Formula	Space group	Case	Functional	Remark	Result	measured
face-centered cubic Tc(001)	-	3.9-Å-thick slab	GGA-PBE	-	⟨dNN⟩ 2.482 Å; film thickness measured between the outermost atomic centers 1.555 Å; shortest interatomic contact 2.482 Å	-
C15 ZrMo2	-	Mn incorporated on the Mo sublattice (Mn(Mo)), 1/16 substitution	r2SCAN meta-GGA	-	electronic density of states near the Fermi level (within about 0.4 eV) 0.597 states/eV per atom	-
iridium cobalt nickel silicide IrCoNiSi6	I4mm	(100) face, 5.7-Å-thick slab	GGA-PBEsol	-	work function Φ 4.94 eV	-
indium gallium sulfide In3GaS6	R3	-	GGA-PBEsol	-	theoretical widest gap in the density of states around EF 0.413 eV; theoretical HOMO-LUMO energy gap ΔEHL 0.413 eV	-
NbC	F-43m	(110) surface, 3.4 Å film	revPBE	-	work function Φ 4.09 eV	NbC (Fm-3m): work function = 4.02 eV (298 K)
GeSi2N4	Imma	neutral N self-interstitial (N(i)), 28-atom host supercell	GGA-PBE	-	maximum host-atom displacement 0.502 Å	-
Ti2OS2(11-20)	P-6m2	8.4-Å-thick slab	GGA-PBE	doubtful: it includes the strain energy of another functional's geometry	surface energy per unit area 0.84 J m-2	-
K2MgH2F2(001)	I4/mmm	19.9-Å-thick slab	GGA-PBEsol	-	surface energy per unit area 0.14 J m-2	-
NbS2	-	neutral S vacancy in a sheet, 36-atom cell	GGA-PBE	doubtful	electronic density of states near the Fermi level (within about 0.4 eV) 0.549 states/eV per atom	-
Li2VO2F	-	thin film exposing the (100) face, ≈9-Å-thick layer with the outermost V substituted by Ni, indices in the ordered crystal's lattice basis	DFT-LDA	-	net magnetic moment μ 0.16 Bohr magnetons per atom	-
hafnium zirconium oxide HfZrO4	P21/m	(010) face, 5.4-Å-thick slab	GGA-PBE	-	electron affinity 2.81 eV	-
Hf2Zr3Al	R32	-	GGA-PBEsol	-	lattice parameter a 5.431 Å; c-axis length 14.83 Å	-
scandium aluminum indium oxide ScAl2InO6	R3	-	GGA-PBE	doubtful: it includes the strain energy of another functional's geometry	heat of formation -2.69 eV/atom	-
Heusler MnNi2Sb(110)	-	6.3-Å-thick slab	RPBE	-	surface energy per unit area 1.09 J m-2	-
Ru-Rh compound RuRh	R-3m	(11-20) face, 6.7-Å-thick slab	MACE-MPA-0 (machine-learned potential)	-	surface energy per unit area 2.65 J m-2	-
KCNS	Pbcm	O incorporated on the N sublattice (O(N)), 1/8 substitution	GGA-PBE	doubtful	theoretical widest gap in the density of states around EF 1.676 eV	-
yttrium scandium nitride YSc2N3	I4/mmm	Mg incorporated on the Sc sublattice (Mg(Sc)), 1/10 substitution	GGA-PBEsol	-	lattice parameter a 3.273 Å; c-axis length 13.80 Å; avg. dopant–NN distance (6 neighbors) 2.365 Å; lattice volume change on a per-atom basis 0.013 %	-
Fe-Co compound FeCo4	C2/m	(100) face, 7.1-Å-thick slab	GGA-PBEsol	-	net magnetic moment μ 1.84 Bohr magnetons per atom	-
LaSiGeTaO8	I-4m2	-	SevenNet-l3i5 (machine-learned potential)	-	V/N 12.6 Å³/atom	-
titanium cobalt nickel silicide Ti2CoNiSi2	Pmn21	-	PW91	doubtful: it includes the strain energy of another functional's geometry	heat of formation -0.82 eV/atom	-
titanium aluminum oxide TiAl3O6	R3	-	BLYP	-	net magnetic moment μ 0.10 Bohr magnetons per atom	-
BAs	P3m1	2D slab, 4 layers thick	DFT-LDA	doubtful	electron affinity 4.36 eV	-
defect chalcopyrite CdGa2Te4	-	neutral Ga vacancy (V(Ga)) (site 2 of 2), 35-atom host supercell, chemical potentials taken from the elemental phases	GGA-PBEsol	doubtful: it includes the strain energy of another functional's geometry	energy of formation 2.55 eV	-
Zn5Se2Te3(11-20)	R3m	4.3-Å-thick slab	GGA-PBE	-	electron affinity 3.23 eV	-
AgGaNBr(11-20)	R3m	5.0-Å-thick slab	GGA-PBEsol	-	electron affinity 4.84 eV	-
lanthanum yttrium oxide LaYO3	P3m1	(11-20) face, 3.8-Å-thick slab	GGA-PBEsol	-	theoretical energy gap 2.92 eV	-
MgZn4SSe4	R3m	-	PET-OMat-S+D3(BJ) (machine-learned potential)	-	Hill shear modulus 24.56 GPa; isotropic Young's modulus in the Voigt–Reuss–Hill (VRH) scheme 65.03 GPa; elastic modulus C11 101.6 GPa; elastic modulus C12 43.66 GPa; elastic modulus C13 37.39 GPa; elastic modulus C33 113.1 GPa	-
Pd2CdHg3Al2	Pm	-	MACE-MPA-0 (machine-learned potential)	-	V/N 19.9 Å³/atom	-
HfGeSi4N8	I-4	neutral H interstitial (H(i)), 28-atom host supercell	GGA-PBEsol	-	maximum host-atom displacement 0.334 Å	-
titanium ruthenium niobium oxide TiRu2NbO8	Cmm2	neutral Ru vacancy (V(Ru)) (site 2 of 2), 24-atom host supercell	GGA-PBEsol	-	mean outward displacement of first-shell atoms from the defect site 0.114 Å; maximum host-atom displacement 0.310 Å	-
Pd	Fm-3m	(111) surface, 11.4 Å film	GGA-PBE	-	work function Φ 5.22 eV	work function = 5.67 eV ((111) face, from a review of measurements)
CsICl2	R-3m	neutral Cl self-interstitial (Cl(i)), 32-atom host supercell	PBE+D4	-	net spin magnetization integrated over the cell 1 Bohr magnetons; largest on-site spin moment 0.338 Bohr magnetons	-